Cs<sub>3</sub>SbO<sub>4</sub> [I-43m] was studied in AFQMC on the volume (with the RPA's size correction and r2SCAN's curve), where its volume by AFQMC equals 24.99 Å³ per atom and its bulk modulus by AFQMC equals 25 GPa.
Experiment gives SrB4O7 (Pmn21) a volume of 8.37 Å³/atom (diffraction). Within AFQMC on the volume (with the RPA's size correction and r2SCAN's curve), strontium tetraborate [Pmn2<sub>1</sub>] is found to have a volume by AFQMC of 8.32 Å³ per atom and a bulk modulus by AFQMC of 161 GPa.
RbPN<sub>2</sub> [Fd-3m] was studied in AFQMC on the volume (with the RPA's size correction and r2SCAN's curve), where its volume by AFQMC equals 13.01 Å³ per atom and its bulk modulus by AFQMC equals 183 GPa.
As measured, BN (F-43m) has a volume of 5.91 Å³/atom (diffraction) and a bulk modulus of 369 GPa (cubic). Within AFQMC on the volume (with the RPA's size correction and r2SCAN's curve), boron nitride [F-43m] is found to have a volume by AFQMC of 5.86 Å³ per atom and a bulk modulus by AFQMC of 387 GPa.